| formula | symmetry | case | theory | result | observed |
|---|---|---|---|---|---|
| ScYO$_3$ | R$\bar{3}$, No. 148 | - | PBEsol0 | calculated bandgap 6.90 eV | ScYO3 (phase not stated): band gap = 5.8 eV (film, co-sputtered on Ge) |
| Hf2SSeTe2 | Imm2, No. 44 | - | HSE06 | atomic volume 28.9 Å³/atom | - |
| ZrNb$_5$N$_6$ | P$\bar{6}$m2, No. 187 | - | r2SCAN | ρ 8.156 g/cm³; avg. NN distance r$_{NN}$ 2.211 Å; lattice constant a 2.998 Å; unit cell dimension c 16.73 Å; average of the 6 shortest interatomic distances from the Zr site 2.271 Å | - |
| Ca$_2$CdSnN | P4/mmm, No. 123 | - | LDA+SOC | calculated bandgap 0.00 eV | - |
| beta-WP$_2$ | - | +1% biaxial strain in the (001) plane | PET-OMAD-S (machine-learned potential) | atomic volume 14.7 Å³/atom | unstrained WP2 (Cmc21): volume = 14.64 Å³/atom (diffraction) |
| NaIn2I3 | Immm | -1.5% biaxial strain in the (010) plane | r2SCAN | maximum first-shell bond length around sodium 3.441 Å; relative change in the (010) interplanar spacing 0.429 % | - |
| L11 PtCu | - | - | PET-OMat-S (machine-learned potential) | atomic volume 13.9 Å³/atom | - |
| TiGeTe$_4$ | P2$_1$2$_1$2, No. 18 | - | HSE06 | atomic volume 28.3 Å³/atom | - |